Simulation summary

In the lab, PtTi3 (Pm-3n) shows a band gap of 0 eV (a metal, no gap). PBEsol+SOC gives cubic PtTi3 (space group Pm-3m) a computed band gap of 0.0 eV.
r²SCAN0 gives monoclinic SnSi4O9 (space group C2) (at a pressure of 4.5 GPa) a computed band gap of 5.3 eV.
r²SCAN+D3(BJ) predicts that MgCdSe2 (space group Amm2) (on the lattice of MgCdTe2) has a computed band gap of 1.4 eV.
DSH gives monoclinic C5H14ClN3 (space group P2_1/c) a computed band gap of 8.3 eV.
HSE predicts that hexagonal Al3MnY3SiGe (space group P-6) (AFM, alternating (10-10) planes) has a computed band gap of 0.0 eV.
GGA-PBEsol predicts that rhombohedral GaCuPdLa (space group R3m) has a computed band gap of 0.0 eV.
DFT-LDA predicts that K3AlF6 (space group R-3) has a computed band gap of 6.8 eV.
GGA-PBEsol predicts that tetragonal caesium lead bromide (space group I4/mcm) has a computed band gap of 1.6 eV.
HSE predicts that rhombohedral InMnAsSe (space group R3m) (remark: not the ground state) has a computed band gap of 1.0 eV.
GGA-PBEsol gives scheelite-type BaWO4 (space group I41/a) a computed band gap of 4.7 eV.
PBEsol+DMFT gives CoCu3In4 (space group P4/mmm) a computed band gap of 0.0 eV.
r²SCAN gives Nb8Au (space group I4/mmm) a computed band gap of 0.0 eV.
HSE12s gives monoclinic C3H9ClSi (space group P2_1/m) a computed band gap of 7.3 eV.
HSE gives tetragonal MgCd4O5 (space group I4/m) a computed band gap of 1.3 eV.
HSE gives rhombohedral Cu2NiBa (space group R3m) ((0001)-plane biaxial strain: +2%, cell clamped out of plane) a computed band gap of 0.0 eV.
r²SCAN predicts that Pb2SnS3 (space group Immm) (started as Imm2) has a computed band gap of 0.2 eV.
DD-r²SCANH gives cubic BiAgRb2F6 (space group Fm-3m) (using the Rb2AgYF6 cell parameters) a computed band gap of 5.9 eV.
HSE predicts that trigonal Ga3InAs3Sb (space group P3m1) has a computed band gap of 0.2 eV.
HSE gives triclinic Ta2NiCl12 (space group P-1) (-1.2% uniaxial deformation along [100]) a computed band gap of 3.6 eV.
DFT-LDA predicts that Si2HCl5 (space group P21/c) (+1.2% uniaxial strain along [001]) has a computed band gap of 4.7 eV.
GGA-PBEsol gives tetragonal Rb2SbSeCl5 (space group I4mm) (+2.25% shear deformation between [110] and [001]) a computed band gap of 0.0 eV.
HSE gives TaNb3Pd2Si4 (space group Cm) a computed band gap of 0.0 eV.
Measurements on C2HgN2O2 (Cmce) at ambient pressure find an optical gap of 4.4 eV (optical measurement). CAM-B3LYP predicts that orthorhombic C2HgN2O2 (space group Cmce) (at a pressure of 3 GPa) has a computed band gap of 8.0 eV.
GGA-PBEsol gives cubic lanthanum zirconium oxide (space group Fd-3m) (+1% (001) biaxial strain) a computed band gap of 3.8 eV.